LDA run on MgLu2O4 (space group I4/mmm, no. 139), at 3 GPa finished: calculated smallest direct gap = 3.507 eV
GGA-PBE run on FeSi (space group P6/mmm) finished: density = 5.349 g/cm³, mean distance to the nearest neighbour = 2.389 Å, lattice constant a = 4.833 Å, lattice constant c = 3.864 Å, shortest distance from Fe to another atom = 2.383 Å; vs measured: FeSi (cubic, P213): density = 6.1 g/cm³ (298 K)
r²SCAN run on α-GeSe (space group Pnma, no. 62) finished: calculated smallest direct gap = 1.086 eV; vs measured: smallest direct gap = 1.21 eV (orthorhombic layered, 300 K, photoreflectance)
revPBE+D3 run on InAlO3 (space group Cm, no. 8) finished: calculated band gap = 1.87 eV
LDA run on K4SrSe2F2 (space group P4/mmm, no. 123), +1.2% uniaxial strain along [001] finished: energy relative to the unstrained cell = 0.091 meV/atom, uniaxial stress, positive in tension = 0.064 GPa
GGA-PBE run on ScFe3Pt3P4 (space group Amm2, no. 38), no spin finished: density of states within about 0.4 eV of the Fermi level = 0.583 states/eV per atom, energy relative to the ferromagnetic start = 11.16 meV per Fe atom
GGA-PBEsol run on Ga4Sb3As (space group P-43m, no. 215) finished: lattice constant a = 6.010 Å, density = 5.500 g/cm³, mean distance to the nearest neighbour = 2.559 Å, shortest distance from Sb to its first shell of neighbours = 2.633 Å, longest distance from Sb to its first shell of neighbours = 2.633 Å
GGA-PBE run on CSnO4 (space group P21) (remark: doubtful) finished: hole mass (harmonic mean over directions) = 4.175 m_e